{"formula": "HfNi2Ga", "sg": "Fm-3m", "xc": "PET-OMAD-S (machine-learned potential)", "bulk modulus [GPa]": 162}
{"formula": "B1 lutetium monosulfide", "xc": "PBEsol+D3(BJ)", "bulk modulus [GPa]": 122}
{"formula": "yttrium scandium aluminum nitride YScAl2N4", "sg": "#166", "xc": "PET-MAD-S 1.6 (machine-learned potential)", "bulk modulus [GPa]": 202}
{"formula": "wurtzite ZnO", "sg": "P63mc", "xc": "DFT-PBEsol", "bulk modulus [GPa]": 145, "measured": "bulk modulus = 143 GPa (hexagonal, polycrystal, 293 K)"}
{"formula": "NbMo intermetallic", "sg": "#221", "xc": "DFT-PBEsol", "bulk modulus [GPa]": 234}
{"formula": "WMo3 intermetallic", "sg": "#123", "xc": "PET-OMAD-S (machine-learned potential)", "bulk modulus [GPa]": 269}
{"formula": "AuAg2In", "sg": "P-3m1", "xc": "PET-OMAD-S (machine-learned potential)", "bulk modulus [GPa]": 103}
{"formula": "delafossite copper gallium oxide", "xc": "DFT-PBEsol", "bulk modulus [GPa]": 167, "measured": "bulk modulus = 202 GPa (delafossite, powder)"}